Computed values

| Crystal | Symmetry | Theory | Volume [Å3/atom] | observed |
|---|---|---|---|---|
| Sr4CuZnW2O12 | #83 | r2SCAN | 12 | - |
| YCo2 | #194 | r2SCAN | 16 | YCo2 (Fd-3m): volume 15.65 Å³/atom (diffraction) |
| BeGeF4 | #4 | HSE06+D3 | 14 | - |
| BaAgP | #109 | r²SCAN+rVV10 | 26 | BaAgP (P63/mmc): volume 25.76 Å³/atom (diffraction) |
| Cs3Au3Bi2 | #166 | r²SCAN+rVV10 | 37 | - |
| AuInS2 | #194 | r2SCAN | 24 | - |
| K3OCl | Pm-3m | r2SCAN | 27 | - |
| Fe8As | #148 | r2SCAN | 12 | - |